First-principles data

When In2AlN3 (P3m1) (+1% biaxial strain in the (10-10) plane) is calculated with SevenNet-0+D3(BJ) (machine-learned potential), the mean atomic volume is 14.0 Å^3/atom.
We ran PET-OMat-S (machine-learned potential) on Cd5Sn (R32) and found that its mean atomic volume is 24.2 Å^3/atom.
We ran DFT (r2SCAN) on CdNb (Pmma) ((001)-plane biaxial strain: +1%) and found that its mean atomic volume is 19.3 Å^3/atom.
We ran PET-MAD-S 1.6 (machine-learned potential) on C2MoNb (P4/mmm) and found that its mean atomic volume is 10.9 Å^3/atom.
When IrNiRuSi6 (Imm2) is calculated with DFT (PBEsol), the mean atomic volume is 14.3 Å^3/atom.
When As2Cu3K3 (R-3m) ((0001)-plane biaxial strain: -1.5%) is calculated with DFT (PBE), the mean atomic volume is 25.0 Å^3/atom.
When TiGeSi4N8 (F-43m) is calculated with GFN1-xTB (tight binding), the mean atomic volume is 9.3 Å^3/atom.
We ran PET-OMAD-S (machine-learned potential) on Ag2Hg (I4/mmm) and found that its mean atomic volume is 18.0 Å^3/atom.
We ran SevenNet-l3i5 (machine-learned potential) on Sr2TiRuO6 (P4/mmm) (+1.5% uniaxial strain along [100]) and found that its mean atomic volume is 12.4 Å^3/atom.
When ordered CdS0.75Se0.25 (P3m1) (under 8 GPa) is calculated with Stillinger-Weber (force field), the mean atomic volume is 22.7 Å^3/atom.
We ran DFT (PBEsol) on CdMgO4Zn2 (Amm2) and found that its mean atomic volume is 13.5 Å^3/atom.
Experimentally, O2Si (Fd-3m) has a volume of 15.04 Å³/atom (diffraction). We ran DFT (PBE) on O2Si (Fd-3m) and found that its mean atomic volume is 17.3 Å^3/atom.
We ran DFT (PBE) on GaSbSrZr (Amm2) (ε_[100] = -1%, uniaxial) and found that its mean atomic volume is 27.6 Å^3/atom.
When CSi3 (R3m) (ε_[0001] = -1%, uniaxial) is calculated with GFN1-xTB (tight binding) (remark: doubtful: it relaxed to a cell whose proportions differ from the given one's by over 8%), the mean atomic volume is 16.2 Å^3/atom.
When ordered Mo0.5W0.5O3 (Amm2) ((001)-plane biaxial strain: -0.8%) is calculated with PET-OMat-S (machine-learned potential), the mean atomic volume is 14.2 Å^3/atom.
We ran DFT (PBEsol) on LiNbO3-type MgO3Sn (ε_[0001] = -2%, uniaxial) and found that its mean atomic volume is 11.1 Å^3/atom.
When Al2As3GaInSb (Pm) (under 2 GPa) is calculated with PET-OMAD-S (machine-learned potential), the mean atomic volume is 24.7 Å^3/atom.
When naquite (FeSi) (ε_[111] = +1.6%, uniaxial) is calculated with DFT (PBE), the mean atomic volume is 11.2 Å^3/atom.
When Au4CdNa2S4 (Ibam) is calculated with DFT (PBE), the mean atomic volume is 23.2 Å^3/atom.
When ReSeTe (P-3m1) is calculated with PBE+D3(BJ), the mean atomic volume is 21.3 Å^3/atom.
We ran DFT (PBEsol) on K2TaNbO6 (P4/mmm) and found that its mean atomic volume is 12.7 Å^3/atom.
We ran PET-OMat-S (machine-learned potential) on Al4N2PSb (Pmm2) and found that its mean atomic volume is 16.5 Å^3/atom.
We ran WC on ClCsI2Pb (Pmmm) (under 2 GPa) and found that its mean atomic volume is 38.1 Å^3/atom.
We ran DFT (PBE) on Bi2FeO6Sc (Cm) and found that its mean atomic volume is 14.8 Å^3/atom.